Calculated properties

According to SCAN, PbAlO(BO<sub>3</sub>) [Pnma] has a ΔE<sub>f</sub> of -2.53 eV/atom.

According to RPBE, gamma-copper monoiodide [F-43m] has a ΔE<sub>f</sub> of -0.13 eV/atom. In experiments on CuI (F-43m), the formation enthalpy is -67.8 kJ/mol (298.15 K).

According to vdW-DF2, fluorite-type AuIn<sub>2</sub> has a ΔE<sub>f</sub> of -0.25 eV/atom. As measured, AuIn2 (Fm-3m) has a formation enthalpy of -18 kcal/mol (298.15 K).

According to BEEF-vdW, YNiSi<sub>3</sub> [Cmmm] has a ΔE<sub>f</sub> of -0.65 eV/atom.

According to PBEsol, rutile chromium(IV) oxide [P4<sub>2</sub>/mnm] has a ΔE<sub>f</sub> of -1.98 eV/atom. In the lab, it shows a formation enthalpy of -596.2 kJ/mol (298 K).

According to PET-OMat (a learned potential that was trained on PBE), at its own relaxed structure and not DFT's, YGa [Cmcm] has a ΔE<sub>f</sub> of -0.67 eV/atom. In experiments on it, the formation enthalpy is -140 kJ/mol, or -0.74 eV/atom (powder, high-temperature direct synthesis calorimetry).

At the r2SCAN level, D024 ZrPd3 [P63/mmc] shows a ΔE<sub>f</sub> of -0.84 eV/atom. In the lab, it shows a formation enthalpy of -338 kJ/mol.

At the r2SCAN0 level, wurtzite gallium mononitride [P6<sub>3</sub>mc] shows a ΔE<sub>f</sub> of -0.71 eV/atom. Measurements on it find a formation enthalpy of -160 kJ/mol.

At the RPBE level, Y<sub>3</sub>Sc<sub>2</sub>Al<sub>3</sub>O<sub>12</sub> garnet shows a ΔE<sub>f</sub> of -3.20 eV/atom.

According to rVV10, defect chalcopyrite HgIn<sub>2</sub>Te<sub>4</sub> has a ΔE<sub>f</sub> of -0.24 eV/atom.

At the r2SCAN, corrected for spin-orbit coupling level, Pt<sub>2</sub>B [P6<sub>3</sub>/mmc] shows a ΔE<sub>f</sub> of -0.17 eV/atom.

At the r2SCAN+rVV10, corrected for spin-orbit coupling level, gamma-tungstia shows a ΔE<sub>f</sub> of -2.32 eV/atom. Experimentally, it has a formation enthalpy of -842.7 kJ/mol (monoclinic, 298 K).

According to r2SCAN+rVV10, corrected for spin-orbit coupling, Ni<sub>3</sub>TeO<sub>6</sub> (trinickel tellurate) [R3] has a ΔE<sub>f</sub> of -1.22 eV/atom. Measurements on it find a formation enthalpy of -1265 kJ/mol (powder, 298 K, transpiration vapour pressure).

According to r2SCAN0, alpha-anhydrous cadmium sulfate has a ΔE<sub>f</sub> of -1.58 eV/atom. In experiments on CdSO4 (Pmn21), the formation enthalpy is -926.17 kJ/mol (298 K).

According to PBE+D3, pyrite-type zinc disulfide has a ΔE<sub>f</sub> of -0.45 eV/atom.

At the HSE06, corrected for spin-orbit coupling level, CaIrO3 [Cmcm] shows a ΔE<sub>f</sub> of -1.75 eV/atom.

At the vdW-DF-cx level, Cs<sub>2</sub>ZnSn<sub>3</sub>Se<sub>8</sub> [P2<sub>1</sub>2<sub>1</sub>2<sub>1</sub>] shows a ΔE<sub>f</sub> of -0.66 eV/atom.

At the optB86b-vdW level, MnP-type IrSi [Pnma] shows a ΔE<sub>f</sub> of -0.65 eV/atom. Experiment gives IrSi (Pnma) a formation enthalpy of -127.6 kJ/mol (powder, high-temperature mixing calorimetry).

According to PBE0, chalcopyrite zinc silicon diarsenide [I-42d] has a ΔE<sub>f</sub> of -0.28 eV/atom. As measured, it has a formation enthalpy of -92.9 kJ/mol.

According to revTPSS, TlInP<sub>2</sub>Se<sub>6</sub> [P-1] has a ΔE<sub>f</sub> of -0.29 eV/atom.

At the r2SCAN0 level, orthorhombic perovskite barium zirconium trisulfide shows a ΔE<sub>f</sub> of -2.24 eV/atom.

According to r2SCAN, CsB<sub>3</sub>O<sub>5</sub> (caesium triborate) [P2<sub>1</sub>2<sub>1</sub>2<sub>1</sub>] has a ΔE<sub>f</sub> of -2.58 eV/atom.

At the PBEsol level, ZrIrSn [P-62c] shows a ΔE<sub>f</sub> of -0.78 eV/atom.

According to BLYP, LiCuVO<sub>4</sub> (lithium copper vanadate) [Imma] (remark: it relaxed far from the starting structure) has a ΔE<sub>f</sub> of -1.97 eV/atom.